| Crystal | Space group | Case | lab value | Method | Calculated direct band gap [eV] |
|---|---|---|---|---|---|
| Cd3SSeTe (010) | Imm2 | 4.4 Å thick layer | - | PBE | 1.629 |
| θ-Al2O3 | C2/m | (100) surface, 17.4 Å film | bulk Al2O3 (α, R-3c): band gap 8.8 eV (direct) | HSE06@PBE | 6.267 |
| AlTaO4 (100) | I-4m2 | 3.8 Å thick layer | - | HSE06@PBE | 6.424 |
| MgZnO2 (010) | Cm | 4.9 Å thick layer | MgZnO2 (alloy, P63mc): band gap 4.5 eV (film) | PBEsol | 2.147 |